[PET-OMAD-S (machine-learned potential)] YLuCo6B4 (P6/mmm): volume = 10.4 Å³/atom
[PBEsol] ScAlN2 (P-4m2): shear modulus (Hill average) = 58.17 GPa, Young's modulus (Hill average) = 156.6 GPa, elastic constant C11 = 295.4 GPa, elastic constant C12 = 66.00 GPa, elastic constant C13 = 144.0 GPa
[PBEsol] B32 NaIn, +1.2% isotropic strain within the (001) plane: lowest optical phonon at the zone centre (negative if imaginary) = 96.28 cm⁻¹, electrons' mean free path at 300 K = 12.07 nm
[PET-MAD-S 1.6 (machine-learned potential)] AuCuIn2 (P-3m1): energy of formation = -0.14 eV/atom
[LDA] rock salt PbTe (Fm-3m): bulk modulus = 49 GPa; vs observed: bulk modulus = 38.9 GPa (6-coordinated)
[LDA] HfNbC2 (R-3m): density of states within about 0.2 eV of the Fermi level = 0.311 states/eV per atom, mean Fermi velocity = 6.442 10⁵ m/s
[GFN1-xTB (tight binding)] InN, +3% isotropic strain within the (0001) plane: volume = 18.0 Å³/atom; vs observed: unstrained InN (P63mc): volume = 15.39 Å³/atom (diffraction)
[r²SCAN] NbTaCo6 (P-6m2): density of states within about 0.2 eV of the Fermi level = 0.784 states/eV per atom
[PBEsol] WMoGe2Si2 (P4mm): energy of formation = -0.31 eV/atom
[PBE] TiN, in the HfN lattice: elastic constant C44 = 128.3 GPa, Poisson's ratio (Hill average) = 0.153, longitudinal speed of sound in a polycrystal = 7.254 km/s, transverse speed of sound in a polycrystal = 4.642 km/s, elastic Debye temperature = 666.8 K; vs observed: unstrained TiN (B1, Fm-3m): Debye temperature = 636 K (calorimetric, computed per mole of metal atoms, not per mole of all atoms, low-temperature specific heat); unstrained TiN (Fm-3m): Poisson's ratio = 0.22, longitudinal speed of sound = 9.4 km/s (Brillouin scattering), transverse speed of sound = 5.72 km/s (Brillouin scattering); unstrained TiN (cubic, Fm-3m): C44 = 163 GPa
[MACE-MPA-0 (machine-learned potential)] Ti2RuAl5 (P4/mmm): lowest optical phonon at the zone centre (negative if imaginary) = -37.52 cm⁻¹
[LDA] Janus SnSSe (P3m1), +2% biaxial strain in the (0001) plane: volume = 23.2 Å³/atom
[PBEsol] γ-MoC: volume = 10.2 Å³/atom
[PW91] SiSn (R-3m): density of states within about 0.2 eV of the Fermi level = 0.238 states/eV per atom, mean Fermi velocity = 4.386 10⁵ m/s
[PBEsol] CsRbO6Br2 (R3m): volume = 18.8 Å³/atom
[WC] rock-salt SrTe (Fm-3m), +1.6% biaxial strain in the (001) plane: volume = 36.9 Å³/atom
[SevenNet-l3i5+D3(BJ) (machine-learned potential)] Rb2PtGe2 (P-3m1): energy of formation = 0.07 eV/atom
[PET-OMAD-S (machine-learned potential)] Be (P63/mmc), at 1.5 GPa: shear modulus (Hill average) = 138.2 GPa, Young's modulus (Hill average) = 304.2 GPa, elastic constant C11 = 293.9 GPa, elastic constant C12 = 46.27 GPa, elastic constant C13 = 34.61 GPa, elastic constant C33 = 322.7 GPa; vs observed: Be (P63/mmc) at ambient pressure: shear modulus = 151 GPa (single crystal, Hill average of measured single-crystal constants), Young's modulus = 303 GPa (298 K), C11 = 293.6 GPa (single crystal, 300 K), C13 = 14 GPa (single crystal, 300 K); Be (hcp, P63/mmc) at ambient pressure: C12 = 26.7 GPa (single crystal, 298 K), C33 = 336.4 GPa (single crystal)
[PBE] CaRu2P2 (I4/mmm), in the CaNi2P2 lattice: density of states within about 0.2 eV of the Fermi level = 0.312 states/eV per atom
[PBE] Ti3NbC4 (Pm-3m) (remark: doubtful: it includes the strain energy of another functional's geometry): energy of formation = -0.88 eV/atom
[PBEsol] Nb2AlC MAX phase (P6_3/mmc), P = 6 GPa: calculated band gap = 0.00 eV; vs observed: Nb2AlC (P63/mmc) at ambient pressure: band gap = 0 eV (a metal, no gap)
[PBE] LuAuGe (P6_3mc) (remark: doubtful): density of states within about 0.2 eV of the Fermi level = 0.139 states/eV per atom
[PET-MAD-S 1.6 (machine-learned potential)] Ti2CSn MAX phase: energy of formation = -0.84 eV/atom
[optB88-vdW] inverse perovskite Lu3InN: volume = 20.3 Å³/atom; vs observed: volume = 20.39 Å³/atom (diffraction)